How well do first-principles methods describe BaPt4Ge12 (Im-3)?

Lattice constant a: calculated: r²SCAN 8.718 Å | measured: 8.693 Å (skutterudite); 8.684 Å (filled skutterudite)
Debye temperature: calculated: PBE, from the elastic constants 150 K; r²SCAN 178 K | measured: 247 K (filled skutterudite, calorimetric, specific heat); 209 K (polycrystal, calorimetric, T^3 term of low-temperature heat capacity)
Band gap: calculated: GGA-PBE 0.00 eV; r²SCAN 0.00 eV; r²SCAN+rVV10 0.00 eV | measured: 0 eV (filled skutterudite, a metal, no gap)